Compound, Symmetry, Case, Theory, Remark, Result, measured
SnPbTe2, R-3m, "(11-20) surface, slab thickness = 6.9 Å", SevenNet-l3i5 (machine-learned potential), -, surface energy 0.40 J m-2, -
ordered Ga0.8Al0.2P0.2As0.8, Imm2, "(100) surface, slab thickness = 4.0 Å", HSE06@PBE, "doubtful: the k-points may have missed a band edge, or a crossing of bands", computed Eg 2.41 eV, -
ordered Cd0.5Zn0.5Te, I-42d, "(110) surface, slab thickness = 11.1 Å", PW91, doubtful: it includes the strain energy of another functional's geometry, surface energy 0.23 J m-2, -
WSeTe, P-3m1, "free-standing 2D crystal, layer number N = 1", PBE+D3(BJ), doubtful, ionization potential 4.57 eV, -
CoFeSi4, R-3m, -, PBE, without LO-TO splitting, ω_max(Γ) 358 cm-1, -
CdPbTe2, R-3m, "V_Cd^0, pure-element reservoirs, 28-atom supercell", LDA, doubtful: it includes the strain energy of another functional's geometry, formation energy 1.22 eV, -
CuCo, R-3m, "(11-20) surface, slab thickness = 7.5 Å", EAM (force field), -, surface energy 1.99 J m-2, -
Al9Ir2, P2_1/c, "(001) surface, slab thickness = 4.4 Å", PBE, -, surface energy 1.58 J m-2, -
ZnBe3STeSe2, Cm, -, r²SCAN+D4, -, volume per atom 18.9 Å^3/atom, -
Mo, -, "(110) surface, slab thickness = 8.9 Å", LDA (VWN), doubtful: it includes the strain energy of another functional's geometry, surface energy 3.28 J m-2, Mo (Im-3m): mean surface energy = 1.96 J/m² (solid at melting point)
rock-salt KCl, Fm-3m, "(110) surface, 8.8 Å film", rSCAN, -, ionization potential 6.15 eV, KCl (Fm-3m): ionisation energy = 8.72 eV (photoelectric threshold)
hexagonal close-packed Zr, -, "(0001) surface, slab thickness = 12.8 Å", LDA, doubtful: it includes the strain energy of another functional's geometry, surface energy 1.82 J m-2, "Zr (α (hcp), P63/mmc): mean surface energy = 1.9 J/m²"
Al5W, P6_322, -, LDA, -, volume per atom 14.9 Å^3/atom, -
AuSrSi3, I4mm, "V_Si^0 (5-fold site), pure-element reservoirs, 25-atom supercell", RPBE, doubtful: it includes the strain energy of another functional's geometry, formation energy 1.34 eV, -
ZnTlY3AsP3, R3m, -, PET-OMat-S (machine-learned potential), -, ΔHf -0.81 eV per atom, -
InAgSTe, R3m, "V_In^0, 28-atom host supercell", PBEsol, -, mean radial displacement of the defect's first coordination shell (positive outward) 0.050 angstrom; maximum change in position of a host atom 0.321 angstrom, -
CSi3, P-4m2, "V_Si^0 (next to 4 Si), 32-atom host supercell, Si-rich regime", PBE+D3, doubtful: it includes the strain energy of another functional's geometry, formation energy -0.94 eV, -
VTi2C3, Immm, "(001) surface, slab thickness = 4.5 Å", r2SCAN, -, electron work function 3.75 eV, -
TiO2, Pnma, "(001) surface, 13.5 Å film", PBEsol, -, ionization potential 6.65 eV, "TiO2 (P42/mnm): ionisation energy = 7.57 eV (single crystal, (001) face, UPS work function plus XPS valence-band edge)"
SrCd2As2, P-3m1, -, HSEsol, -, computed lowest direct band-gap energy E_dir 0.933 eV, -
Pd2CoMn, Pmmm, "(110) surface, slab thickness = 8.9 Å", PBE, -, surface energy 1.44 J m-2, -
Al2ScYN4, R-3m, "C_N (next to 3 Al and 3 Y), on 1 of 16 sublattice sites", PBEsol, -, cell length a 3.124 angstrom; c lattice constant 30.06 angstrom; avg. dopant–NN distance (6 neighbors) 2.235 angstrom; atomic volume change ΔΩ/Ω0 0.771 %, -
Al4NiPtIrRu, Pmmm, -, PBEsol, -, ΔHf -0.84 eV per atom, -
BN, I-4m2, at a (001) biaxial strain of -2%, GFN1-xTB (tight binding), -, computed widest band gap in the vicinity of the Fermi level 9.861 eV; computed energy gap between occupied and unoccupied states 9.861 eV, "unstrained BN (h-BN, P63/mmc): band gap = 6.1 eV"
AlNaGe, P4/nmm, "(100) surface, slab thickness = 8.4 Å", PBEsol, -, electron work function 3.29 eV, -
inverse perovskite PbSr3O, -, -, r2SCAN, -, ΔHf -1.66 eV per atom, -
MoTe4Br, P-1, "free-standing 2D crystal, 2 layers thick", PBE+D3(BJ), -, cleavage energy 0.43 J m-2, -
HfTiSi4, C2/m, "(001) surface, 14.5 Å film", PET-MAD-S 1.6 (machine-learned potential), -, surface energy 1.88 J m-2, -
InSc6YN8, Cmmm, "V_N^0 (next to 1 In, 4 Sc and 1 Y), 32-atom host supercell", r2SCAN, doubtful, computed widest band gap in the vicinity of the Fermi level 0.465 eV, -
L10 FeNi, P4/mmm, -, PBE, -, magnetization M 1.63 μB/atom, "FeNi (alloy, Fm-3m): saturation moment per atom = 1.64 μB (magnetic induction)"
Ge3C, P-6m2, "(11-20) surface, 7.3 Å film", r2SCAN, -, ionization potential 4.58 eV, -
GeSb2S4, R3m, "Sn_Sb (site 1 of 2), on 1 of 8 sublattice sites", rev-vdW-DF2, -, cell length a 3.847 angstrom; c lattice constant 37.77 angstrom; avg. dopant–NN distance (6 neighbors) 2.839 angstrom; atomic volume change ΔΩ/Ω0 -0.624 %, -